Calculated properties

Q: What does PET-OMat-S (machine-learned potential) give for AgAu2 (Immm) (biaxially strained by -4.5% in the (001) plane)?
A: The volume per atom is 17.6 Å³ per atom.

Q: What does DFT (PBE) give for Fe5GaC2 (I4/mcm)?
A: The volume per atom is 9.9 Å³ per atom.

Task: estimate the rev-vdW-DF2 result for PHF2 (P212121) (biaxially strained by -1% in the (001) plane).
Answer: volume per atom 13.1 Å³ per atom

Experimentally, unstrained SiO2 (P3221) has a volume of 12.56 Å³/atom (diffraction).
Task: estimate the DFT (PBE) result for silica (Pna21) (biaxially strained by +1.5% in the (001) plane).
Answer: volume per atom 15.9 Å³ per atom

Q: What does MACE-MPA-0 (machine-learned potential) give for Ti2CrN3 (C2/m)?
A: The volume per atom is 9.1 Å³ per atom.

Task: estimate the DFT (PBE) result for Nb5Mn5Si6 (P31m) (under 2 GPa).
Answer: volume per atom 14.2 Å³ per atom

Task: estimate the optB86b-vdW result for LiZnAuSn (F-43m) (at 1.5 GPa).
Answer: volume per atom 17.4 Å³ per atom

In the lab, PbTiO3 (P4mm) at ambient pressure shows a volume of 12.66 Å³/atom (90 K, diffraction).
Q: What does DFT (PBE) give for tetragonal lead titanate (P4mm) (under 8 GPa)?
A: The volume per atom is 12.2 Å³ per atom.